According to r2SCAN+D3(BJ)-ATM, the neutral copper interstitial in AgIn5S4Se4 (P-42m) (supercell of 28 atoms) has a theoretical widest gap near the Fermi level of 0.372 eV and a theoretical gap between filled and empty levels of 0.000 eV.
According to r2SCAN+D3(BJ)-ATM, the (100) surface of Ca6AuAg (I4/mmm) (13.0 Å film) has a density of states within about 0.2 eV of the Fermi level of 0.873 states/eV per atom.
According to MGGAC, ordered In0.2Al0.8Sb (100) (I-4m2) (8.8-Å-thick slab) has an ionization potential of 5.45 eV.
At the GGA-PBEsol level, ordered Cd0.4Hg0.4Zn0.2S (010) (Cm) (6.1-Å-thick slab) shows an electron affinity of 4.33 eV.
According to GGA-PBEsol, ordered Ta0.5Nb1.5SnO6 (P1) has a volume of 12.9 Å³ per atom.
At the GGA-PBEsol level, a substitutional arsenic impurity in hcp aluminum (1 of 36 replaced) (remark: doubtful) shows a substitution energy of 0.38 eV.
According to GGA-PBEsol, SrCa5HfO8 (Immm) has a bulk modulus of 105 GPa.
According to PET-MAD-S 1.6 (machine-learned potential), K4ZnP2 (R-3m) has a volume of 34.0 Å³ per atom. Experiment gives it a volume of 34.53 Å³/atom (diffraction).
According to r2SCAN+D3(BJ)-ATM, a niobium dopant on a tantalum site in Ta4WRu3 (I4/mmm) (1 of 16 replaced) has a density of states within about 0.4 eV of the Fermi level of 0.808 states/eV per atom.
At the GGA-PBEsol level, Ti8Fe6IrRh (I4/mmm) shows a formation energy of -0.55 eV per atom.
According to r2SCAN+rVV10, TaVPd6 (P4/mmm) has a density of states within about 0.4 eV of the Fermi level of 0.421 states/eV per atom and a largest spin moment on one atom of 2.195 μB.
According to HSE, Sr3InAlSi2 (100) (Imm2) (8.5-Å-thick slab) has a work function of 3.23 eV.
At the HSE level, K4ZnSb2 (11-20) (R-3m) (8.9-Å-thick slab) shows an ionization potential of 3.30 eV.
At the HSE level, a nitrogen dopant on a sulfur site (site 3 of 4) in a sheet of ordered Sn0.75Ge0.25SSe (1 of 12 replaced) shows a theoretical widest gap near the Fermi level of 1.102 eV and a theoretical gap between filled and empty levels of 0.000 eV.
According to r²SCAN, a neutral palladium-site vacancy in Pd2AgCu5 (I4/mmm) (32-atom supercell, elemental reference states) has a formation energy of 1.71 eV.
At the PET-OMAD-S (machine-learned potential) level, an yttrium dopant on a calcium site (6-fold site) in Ca3Cu2 (P4/mbm) (1 of 18 replaced) shows a substitution energy of -0.12 eV.
According to GGA-PBEsol, Lu substituting for Y in YCo2Ga2 (I4/mmm) (1 in 5) has a density of states within about 0.4 eV of the Fermi level of 0.734 states/eV per atom.
At the GGA-PBEsol level, an iron dopant on a manganese site in MnCo3Se4 (P-43m) (1 of 4 replaced) (remark: doubtful) shows a net spin moment of the cell of 5.879 μB.
According to r²SCAN, MgHg2Se2S (P1) has a density of 6.272 g/cm³, a mean distance to the nearest neighbour of 2.546 Å, a lattice constant a of 7.339 Å, a lattice constant b of 7.374 Å, a lattice constant c of 7.375 Å and a mean distance from S to its 4 nearest neighbours of 2.533 Å.
At the MACE-MPA-0 (machine-learned potential) level, the (010) surface of Ba2SrAg (Pnma) (11.1 Å film) shows a surface energy of 0.24 J/m².
According to r²SCAN, a neutral phosphorus-site vacancy (site 1 of 3) in ordered Ta0.125Nb0.875As0.375P0.625 (C2) (supercell of 32 atoms) has a mean outward shift of the defect site's first shell of neighbours of 0.037 Å and a largest shift of a host atom of 0.093 Å.
At the HSE level, the (101) surface of Ti2IrGe2 (P4/mnc) (9.6 Å film) shows a work function of 4.57 eV.
According to MS1, the (100) surface of Ba4Sr2Ca3 (C2/m) (9.4 Å film) has a work function of 2.23 eV.
At the PBEsol+DMFT level, a neutral silicon antisite on the antimony site in VSiSb (P4/nmm) (supercell of 24 atoms) shows a largest lasting moment of a d shell in the paramagnet of 0.181 μB and a largest instantaneous moment of a d shell of 1.860 μB.